First-principles data

crystal, space group, system, theory, calculated min. direct gap [eV], experiment
GeMgN2, "P3m1, no. 156", under an applied pressure of 2 GPa, GW (G0W0 from PBE), 1.420, "GeMgN2 (Pna21): band gap = 4.28 eV (film, optical transmittance)"